compound, symmetry, system, measured, theory, remark, result
LiSr₃Al, Cmcm, -, -, r2SCAN+rVV10, -, "mean interband contribution to Im ε between 800 and 2500 nm 25.6; volume-normalized absorption cross-section of a small spherical particle in water, averaged over λ = 700–1350 nm 8.4 μm² per μm³; volume-normalized absorption cross-section of a small spherical particle in water, averaged over λ = 400–700 nm 38.4 μm² per μm³"
CaMgAl3, I-4m2, -, -, r2SCAN meta-GGA, -, "spin polarization P of the electric current (P < 0 for minority spin) 0.00 %; min. plasma freq. over all directions 2.96 eV; maximum directional plasma frequency ω_p,max 4.94 eV; ρ_0λ 22.7 10⁻¹⁶ Ω m²; ρλ along the best axis 18.1 10⁻¹⁶ Ω m²; ρλ along the worst axis 45.9 10⁻¹⁶ Ω m²"
NaAg3O2, Ibam, -, -, evGW0 from r2SCAN, -, minimum direct band gap (evGW0) 2.09 eV
Sr₂BiO₄(111), Pbam, -, -, r2SCAN meta-GGA, -, surface energy 0.7 J/m2
BaBi₃O₆, R3̄, -, -, r2SCAN+rVV10, the magnetic order is undecided, net magnetic moment μ 0.1 Bohr magnetons per atom
Ca₄Al₂Si₂O₁₁, Cc, -, -, a fit to the RPA's screening (on r2SCAN's bands), -, range-separation parameter of the model dielectric function 1.47 Å⁻¹
ordered AgGaTe₀.₅S₁.₅, C2, -, -, BSE on r2SCAN, -, linear dichroism at the S 1s absorption edge 0.09 Mb; energy of the first S K-edge peak below the conduction band minimum (BSE) -0.5 eV
U2Co3Ge, P63/mmc, -, -, r2SCAN meta-GGA, -, "mean interband contribution to Im ε between 800 and 2500 nm 46.3; volume-normalized absorption cross-section of a small spherical particle in water, averaged over λ = 700–1350 nm 2.8 μm² per μm³; volume-normalized absorption cross-section of a small spherical particle in water, averaged over λ = 400–700 nm 9.6 μm² per μm³"
Fe₃Ni₂, R3̄m, -, -, "r2SCAN, at 300 K with vibrations", -, r2SCAN volume at room temperature including vibrational effects 11.57 Å3/atom
PaVO₅, C2/c, -, -, HSE06 hybrid DFT, -, "lattice contribution to the a-axis thermal conductivity at room temperature (HSE06 + BTE) 3.04 W m-1 K-1; BTE-calculated LTC along the b axis at room temperature using HSE06 1.10 W m-1 K-1; lattice part of the thermal conductivity parallel to c at room temperature (Boltzmann transport theory, HSE06 hybrid DFT) 3.14 W m-1 K-1; phonon mean free path at 50% cumulative lattice thermal conductivity at room temperature (BTE, HSE06) 13.1 nm; HSE06-BTE average κ_lat at room temperature with no isotope scattering 2.47 W m-1 K-1; 4ph share of the total scattering rate of heat-carrying phonons at room temperature (HSE06 phonon BTE) 30.9 %"
Ca2BeN2, C2/m, -, -, r2SCAN meta-GGA, -, bulk modulus B_0 71 GPa
BaY₂NiO₅, Immm, -, -, Boltzmann equation in the hybrid HSE06, without scattering by spins, lattice thermal conductivity anisotropy κ_max/κ_min at room temperature (HSE06) 1.53; smallest eigenvalue of the HSE06 κ_l tensor at room temperature 2.33 W m-1 K-1; HSE06-BTE ⟨κ_l⟩ at room temperature 2.91 W m-1 K-1
ScAsO3, Pnma, temperature: 300, -, Boltzmann equation in r2SCAN, -, "isotropic average of the lattice thermal conductivity at room temperature at the r2SCAN level 6.62 W m-1 K-1; lattice thermal conductivity along the least conductive direction at room temperature (BTE, r2SCAN) 6.01 W m-1 K-1; ratio of maximum to minimum directional lattice thermal conductivity at room temperature from the Boltzmann transport equation with the r2SCAN functional 1.26; average phonon linewidth-to-frequency ratio at room temperature from the Boltzmann transport equation with r2SCAN 2.19 %; off-diagonal fraction κ_OD/κ_L at room temperature (BTE, r2SCAN) 8.44 %"
Zn₃InGaO₆, R3m, -, -, Boltzmann equation in r2SCAN, -, "off-diagonal fraction κ_OD/κ_L at room temperature (BTE, r2SCAN) 1.03 %; ratio of maximum to minimum directional lattice thermal conductivity at room temperature from the Boltzmann transport equation with the r2SCAN functional 1.95; lattice thermal conductivity along the least conductive direction at room temperature (BTE, r2SCAN) 14.25 W m-1 K-1; average phonon linewidth-to-frequency ratio at room temperature from the Boltzmann transport equation with r2SCAN 1.23 %; isotropic average of the lattice thermal conductivity at room temperature at the r2SCAN level 23.2 W m-1 K-1"
Pd₆SnSb, P4/mmm, -, -, r2SCAN meta-GGA, -, net magnetic moment μ 0.0 Bohr magnetons per atom
CaPt₃B, P4mm, -, -, r2SCAN meta-GGA, -, net magnetic moment μ 0.0 Bohr magnetons per atom
hatchite (TlAgPbAs₂S₅), -, -, -, r2SCANh, without LO-TO splitting, highest optical phonon frequency at Γ 386 cm-1
BaPd₂Bi(201), Pnma, -, -, r2SCAN meta-GGA, -, surface energy 0.6 J/m2
Ag₂HgSiSe₄, I4̄, -, -, r2SCAN meta-GGA, -, calculated direct band gap 0.81 eV
indium antimonate, P2/c, -, "InSbO4 (tetragonal, P42/mnm): density 6.89 g/cm³ (calculated from lattice parameters)", r2SCAN meta-GGA, -, volumetric mass density 6.89 g/cm^3; energy relative to competing phases 10 meV atom⁻¹; cohesive energy E_c 4.43 eV atom⁻¹
XA-type Fe₂CoSi(110), -, -, -, r2SCAN meta-GGA, -, surface energy 2.3 J/m2
Pt₃Te₂, Cmcm, -, -, r2SCAN meta-GGA, -, volume per atom 20 Å3/atom
Ni₆SiAs(112), Cmcm, spin-paired calculation, -, r2SCAN meta-GGA, -, E_vac − E_F 4.8 eV
TlGaTe2, I4/mcm, -, -, r2SCAN meta-GGA, -, net magnetic moment μ 0.0 Bohr magnetons per atom
LaNiIn₄(010), Cmcm, spin-paired calculation, -, r2SCAN+rVV10, -, E_vac − E_F 4.1 eV
M'-type lutetium orthotantalate, -, -, volume 11.92 Å³/atom (diffraction), r2SCAN meta-GGA, -, volume per atom 12 Å3/atom
Bi₃AsTe₃S₃, R3m, -, -, rev-vdW-DF2, -, volumetric mass density 6.85 g/cm^3; energy relative to competing phases 24 meV atom⁻¹
Ba₃La₄O₉, R3, -, -, "r2SCAN, for one domain at 0 K", -, absolute c-axis piezoelectric strain coefficient d_33 8.0 pC/N
RaSrZr₂O₆, P4/mmm, -, -, r2SCANh, -, clamped-ion dielectric permittivity ε(∞) 4.19; lowest Γ-point optical vibrational wavenumber 9 cm-1; highest phonon frequency at Γ with the non-analytical term correction 804 cm-1
Nb₄SnC₂, Cmcm, -, -, r2SCAN meta-GGA, -, volumetric mass density 8.18 g/cm^3; energy relative to competing phases 110 meV atom⁻¹; cohesive energy E_c 6.74 eV atom⁻¹; total density of states (TDOS) at E_F 0.50 per eV per atom
rutile-type ruthenia(101), -, -, -, r2SCAN meta-GGA, -, surface energy 1.6 J/m2
Ca3MgSe4, P4/mmm, -, -, r2SCAN meta-GGA, -, bulk modulus B_0 54 GPa